cubic Mo (space group Im-3m), crystal surface cut parallel to the (5 4 -1) plane, stepped surface with (110) terraces, unreconstructed | GGA-PBEsol (remark: not checked against measurements) | work function φ 4.47 eV
monoclinic AlCu(110) surface (space group C2/m), outer planes as cut: Cu/Al/Cu/Al at depths of 0.0/0.2/0.6/1.0 Å, axes: 12.1 × 4.1 × 6.9 Å | RPBE//rev-vdW-DF2 (remark: not checked against measurements) | work function φ 4.40 eV
WSi2 (space group I4/mmm), (101) surface, outer planes as cut: W/Si/Si/W at depths of 0.0/1.0/2.0/3.0 Å, axes: 3.2 × 3.2 × 7.9 Å | r2SCAN+rVV10//rev-vdW-DF2 (remark: not checked against measurements) | work function φ 4.02 eV; vs experimental value: WSi2 (I4/mmm): work function = 4.7 eV (approximate mid-value of reported values)
cubic Ir(501) surface (space group Fm-3m), stepped surface with (100) terraces, unreconstructed | GGA-PBEsol (remark: not checked against measurements) | work function φ 5.41 eV; vs experimental value: Ir (fcc, Fm-3m): work function = 5.27 eV
Ta(110) under 1.5% of biaxial compression | GGA-PBEsol | work function φ 4.91 eV
NbSi2 (space group P6422), (11-21) surface, outer planes as cut: NbSi/Si/Si/NbSi at depths of 0.0/0.1/1.5/1.6 Å | optB88-vdW//rev-vdW-DF2 (remark: not checked against measurements) | work function φ 4.45 eV; vs experimental value: NbSi2 (P6222): work function = 4.2 eV
cubic AlNi(320) surface (space group Pm-3m), vicinal of (110), no reconstruction, 2nd-lowest-energy step termination at mid-range μ in PBEsol, lowest CN = 8 (Ni), Al step excess of −0.5 atoms per period over bulk and terrace contributions | r2SCAN+rVV10 on rescaled PBEsol geometries (remark: not checked against measurements) | work function φ 4.73 eV; vs experimental value: AlNi (CsCl structure (B2), Pm-3m): work function = 4.81 eV ((110) face, photoemission low-energy cutoff)
tetragonal Al3Nb(211) surface (space group I4/mmm), outer planes as cut: Al/Al/Nb/Al at depths of 0.0/0.4/0.8/1.3 Å, axes: 3.8 × 3.8 × 8.6 Å | r2SCAN+rVV10//rev-vdW-DF2 (remark: not checked against measurements) | work function φ 4.57 eV